Calculated properties

compound & space group & case & theory & remark & result & expt. \\
\hline
planar-constrained hexagonal h-GaN doped with Zr on 18.8% of cation sites and charge-balanced by 6.25% cation vacancies & - & stress-free, one quasi-random Ga36Zr9N48 cell & DFT-r2SCAN & not checked against measurements & a-axis length 3.377 Å; c 4.772 Å & - \\
wurtzite AlN with Zr on 6.25% of the cation sites and compensating vacancies on 2.08% of the cation sites & - & (0001) film at +3% biaxial strain, one quasi-random Al44Zr3N48 cell & DFT-PBEsol & not checked against measurements & a-axis length 3.253 Å; c 4.832 Å & - \\
w-Al$_{0.75}$Sc$_{0.25}$N:(Zn,O) with Zn substituting 8.33% of cations and O substituting 8.33% of anions & - & stress-free, one quasi-random Al32Sc12Zn4N44O4 cell & DFT (LDA) & not checked against measurements & a-axis length 3.207 Å; c 4.959 Å & - \\
Y-substituted AlN in the zinc blende structure, with an Y cation site fraction of 33.3% & - & stress-free, one quasi-random Al32Y16N48 cell & DFT-r2SCAN & not checked against measurements & a-axis length 4.658 Å & - \\
ZnO, layered hexagonal, buckling suppressed by constraint, Mg dopant on 33.3% of cation sites & - & clamped to the wurtzite phase's (0001) plane at -1% biaxial strain, one quasi-random Zn32Mg16O48 cell & DFT-PBEsol & not checked against measurements & a-axis length 3.212 Å; c 4.841 Å & - \\
perovskite CaTiO3 with 1 La for Ca and 1 Al for Ti in 8 formula units & - & one quasi-random cell, stress-free, space group P1, pseudocubic axes a ≤ b ≤ c & r²SCAN+rVV10 & not checked against measurements & unit-cell dimension a 3.808 Å; lattice constant b 3.808 Å; lattice constant c 3.813 Å; volume per f.u. 55.29 Å³; mean bridging-anion bond angle between neighbouring octahedra 156.4 deg; largest cell-angle deviation Δθ$_{max}$ from 90° 0.5 deg & - \\
AlN in the NaCl (B1) structure containing 4.17% zinc and 2.08% vanadium on the metal sites & - & stress-free, one quasi-random Al45Zn2VN48 cell & DFT-r2SCAN & not checked against measurements & a-axis length 4.055 Å & - \\
polar Pca2₁ phase of ZrO$_2$ with 3.12 cat.% Sr and compensating vacancies on 1.56% of O sites & - & (001) film at +1% biaxial strain, one quasi-random Zr31SrO63 cell & DFT-r2SCAN & not checked against measurements & a-axis length 5.350 Å; b 5.128 Å; c 5.091 Å & - \\
polar orthorhombic (Pca21) HfO2 with B on 6.25% of the cation sites and compensating vacancies on 1.56% of the O sites & - & stress-free, one quasi-random Hf30B2O63 cell & DFT-r2SCAN & not checked against measurements & a-axis length 5.237 Å; b 5.060 Å; c 5.039 Å & - \\
polar orthorhombic (Pca21) HfO2 with Sc on 6.25% of the cation sites and compensating vacancies on 1.56% of the O sites & - & (001) film at +3% biaxial strain, one quasi-random Hf30Sc2O63 cell & DFT-PBEsol & not checked against measurements & a-axis length 5.378 Å; b 5.168 Å; c 4.971 Å & - \\
polar Pca2₁ HfO$_2$ with cation-site fractions of 6.25% Al and 6.25% Nb & - & (001) film at 0% biaxial strain, one quasi-random Hf28Al2Nb2O64 cell & DFT (LDA) & not checked against measurements & a-axis length 5.179 Å; b 4.941 Å; c 4.976 Å & - \\
O-deficient orthorhombic Pca2_1 HfO$_2$ with uncompensated vacancies on 1.56% of the O sites & - & (001) film at 0% biaxial strain, Hf32O63 cell & r²SCAN+rVV10 & not checked against measurements & a-axis length 5.230 Å; b 5.017 Å; c 5.035 Å & - \\
Er-substituted GaN in the zinc blende structure, with an Er cation site fraction of 33.3% & - & stress-free, one quasi-random Ga32Er16N48 cell & r²SCAN+rVV10 & not checked against measurements & a-axis length 4.720 Å & - \\
polar Pca2₁ phase of HfO$_2$ with 9.38 cat.% Be and compensating vacancies on 4.69% of O sites & - & stress-free, one quasi-random Hf29Be3O61 cell & DFT-PBEsol & not checked against measurements; the polar phase is strongly distorted; a more distorted form of the stress-free polar phase is lower & a-axis length 5.196 Å; b 5.035 Å; c 5.019 Å & - \\
AlN in the NaCl (B1) structure containing 12.5% magnesium and 4.17% molybdenum on the metal sites & - & stress-free, one quasi-random Al40Mg6Mo2N48 cell & DFT-r2SCAN & not checked against measurements & a-axis length 4.092 Å & - \\
Al-doped rutile TiO$_2$ with 2 Al replacing Ti and 1 O vacancy per 8 formula units & - & lowest arrangement found, (110) film at +1% biaxial strain, space group Cm, the ideal rutile cell's axes a ≤ b & DFT-PBEsol & not checked against measurements & unit-cell dimension a 4.556 Å; lattice constant b 4.556 Å; lattice constant c 2.978 Å; volume per f.u. 30.90 Å³; largest cell-angle deviation Δθ$_{max}$ from 90° 1.0 deg & - \\
zinc blende AlN with Mg on 33.3% of the cation sites and V on 16.7% of the cation sites & - & stress-free, one quasi-random Al24Mg16V8N48 cell & DFT (LDA) & not checked against measurements & a-axis length 4.455 Å & - \\
(100)-oriented TiO$_2$/SnO$_2$ superlattice in the rutile structure & - & 2 and 1 cation planes in turn, stress-free, space group Pnn2, the ideal rutile cell's axes & DFT (LDA) & not checked against measurements; the rutile cell can't hold a distortion that may lower it & unit-cell dimension a 4.621 Å; lattice constant b 4.616 Å; lattice constant c 3.006 Å; volume per f.u. 32.06 Å³ & - \\
Ca-doped anatase TiO$_2$ with 1 Ca on the Ti sublattice and 2 H at interstitial sites per 8 f.u. & - & lowest arrangement found, stress-free, space group P1, the ideal anatase cell's axes a ≤ b & r²SCAN+rVV10 & not checked against measurements & unit-cell dimension a 3.728 Å; lattice constant b 3.810 Å; lattice constant c 10.240 Å; volume per f.u. 36.36 Å³; largest cell-angle deviation Δθ$_{max}$ from 90° 0.5 deg & - \\
polar Pca2₁ ZrO$_2$ with cation-site fractions of 3.12% Gd and 3.12% Nb & - & stress-free, one quasi-random Zr30GdNbO64 cell & r²SCAN+rVV10 & not checked against measurements & a-axis length 5.278 Å; b 5.067 Å; c 5.090 Å & - \\
Pt2Al3 & P-3m1 & - & RPBE & - & unit cell dimension a 4.2645 Å; lattice constant c 5.2654 Å & a = 4.207, c = 5.173 Å (Ni2Al3 type, powder XRD with LaB6 standard) \\
polar orthorhombic (Pca21) HfO2 with Ba on 3.12% of the cation sites and compensating vacancies on 1.56% of the O sites & - & (001) film at -3% biaxial strain, one quasi-random Hf31BaO63 cell & DFT-PBEsol & not checked against measurements & a-axis length 5.091 Å; b 4.870 Å; c 5.176 Å & - \\
polar Pca2₁ HfO$_2$ with cation-site fractions of 6.25% Mg and 12.5% Ta & - & stress-free, one quasi-random Hf26Ta4Mg2O64 cell & r²SCAN+rVV10 & not checked against measurements & a-axis length 5.219 Å; b 4.990 Å; c 5.027 Å & - \\
polar orthorhombic (space group No. 29) ZrO$_2$ co-substituted with Gd (12.5% of cation sites) and Si (6.25% of cation sites) plus compensating O-site vacancies (3.12% of O sites) & - & stress-free, one quasi-random Zr26Gd4Si2O62 cell & r²SCAN+rVV10 & not checked against measurements; the polar phase is strongly distorted & a-axis length 5.260 Å; b 5.106 Å; c 5.128 Å & - \\